Computed values

According to PET-OMAD-S (machine-learned potential), B20 PdAl has an average volume per atom of 14.2 A^3/atom.

At the PET-OMat-S (machine-learned potential) level, magnesium silicide (space group Fm-3m, cubic) (uniaxial strain ε = -1.5% along [001]) shows an average volume per atom of 21.3 A^3/atom. In the lab, unstrained Mg2Si (Fm-3m) shows a volume of 21.34 Å³/atom (diffraction).

According to PBEsol, MoSi2-type Ti2Pd (space group I4/mmm, tetragonal) (ε_biax = -0.75% in the (001) plane) has an average volume per atom of 15.5 A^3/atom. Measurements on unstrained Ti2Pd (I4/mmm) find a volume of 16.00 Å³/atom (diffraction).

At the PBE level, AlB2-type yttrium diboride (space group P6/mmm, hexagonal) (at a pressure of 6 GPa) shows an average volume per atom of 11.7 A^3/atom. Measurements on YB2 (P6/mmm) at ambient pressure find a volume of 11.98 Å³/atom (diffraction).

According to PET-MAD-S 1.6 (machine-learned potential), spinel magnesium thioaluminate has an average volume per atom of 18.9 A^3/atom. In the lab, MgAl2S4 (Pnma) shows a volume of 19.10 Å³/atom (diffraction).

At the PBEsol level, scheelite-type strontium molybdate shows an average volume per atom of 14.4 A^3/atom. As measured, it has a volume of 14.59 Å³/atom (diffraction).

According to PBEsol, D022 NbPd3 (space group I4/mmm) has an average volume per atom of 14.9 A^3/atom. In the lab, it shows a volume of 14.90 Å³/atom (diffraction).

At the PET-OMAD-S+D3(BJ) (machine-learned potential) level, cubic barium fluoride (space group Fm-3m, cubic) (at a pressure of 6 GPa) shows an average volume per atom of 17.6 A^3/atom. As measured, BaF2 (Fm-3m) at ambient pressure has a volume of 19.86 Å³/atom (diffraction).

At the PBEsol level, Zn2STe (space group P-4m2) shows an average volume per atom of 23.3 A^3/atom.

According to PBEsol, Ti2InN MAX phase has an average volume per atom of 14.0 A^3/atom.

At the LDA level, molybdenum phosphide (space group P-6m2, hexagonal) (at a pressure of 4 GPa) shows an average volume per atom of 13.7 A^3/atom. As measured, MoP (P-6m2) at ambient pressure has a volume of 14.35 Å³/atom (diffraction).

At the r2SCAN level, K2NiF4-type Ba2ZrO4 shows an average volume per atom of 16.9 A^3/atom. As measured, Ba2ZrO4 (I4/mmm) has a volume of 17.16 Å³/atom (diffraction).

According to revPBE, hexagonal close-packed lutetium has an average volume per atom of 30.1 A^3/atom. As measured, it has a volume of 29.50 Å³/atom (diffraction).

At the SevenNet-l3i5 (machine-learned potential) level, W2IrAg (space group Pmm2, orthorhombic) shows an average volume per atom of 15.9 A^3/atom.

At the PET-MAD-S 1.6 (machine-learned potential) level, BaAlGeH (space group P3m1, trigonal) (at a pressure of 4 GPa) shows an average volume per atom of 20.0 A^3/atom. Experiment gives BaAlGeH (P3m1) at ambient pressure a volume of 21.32 Å³/atom (300 K, diffraction).

According to PBE, WRu2Pt (space group Fm-3m, cubic) has an average volume per atom of 15.0 A^3/atom.

According to optB88-vdW, RbYS2 (space group R-3m) has an average volume per atom of 27.2 A^3/atom. As measured, it has a volume of 26.95 Å³/atom (302 K, diffraction).

According to PET-MAD-S 1.6 (machine-learned potential), Sr2ZnN2 (space group I4/mmm, tetragonal) has an average volume per atom of 18.9 A^3/atom. In the lab, it shows a volume of 19.24 Å³/atom (diffraction).

At the PBEsol level, sodium chloride (at a pressure of 2 GPa) shows an average volume per atom of 20.5 A^3/atom. In the lab, NaCl (Fm-3m) at ambient pressure shows a volume of 21.99 Å³/atom (293 K, diffraction).

At the r2SCAN level, hexagonal close-packed silver (ε_biax = -0.5% in the (0001) plane) shows an average volume per atom of 17.2 A^3/atom. Experiment gives unstrained Ag (P63/mmc) a volume of 17.81 Å³/atom (diffraction).

According to rev-vdW-DF2, TaRuRhCu (space group P4mm, tetragonal) has an average volume per atom of 14.3 A^3/atom.

According to PET-MAD-S 1.6 (machine-learned potential), NbTiMo2 (space group Fm-3m, cubic) has an average volume per atom of 16.5 A^3/atom.

At the PBEsol level, LiPd7 (space group Fm-3m, cubic) shows an average volume per atom of 14.2 A^3/atom.

At the LDA level, K4ZnAs2 (space group R-3m, rhombohedral) (ε_biax = +1% in the (0001) plane) shows an average volume per atom of 34.1 A^3/atom. In experiments on unstrained K4ZnAs2 (R-3m), the volume is 36.67 Å³/atom (293 K, diffraction).